How well do first-principles methods describe C10H3Br2Cl2IN2 (P1)?

Volume
- calculated, rVV10: 16.3 Å³/atom
- calculated, HSE06+D3: 17.58 Å³/atom
- calculated, r2SCAN+rVV10: 16.36 Å³/atom
- calculated, SevenNet-0+D3(BJ) (machine-learned potential): 16.7 Å³/atom
- calculated, r2SCAN+D3(BJ): 16.64 Å³/atom
- expt.: 16.71 Å³/atom (110 K, diffraction)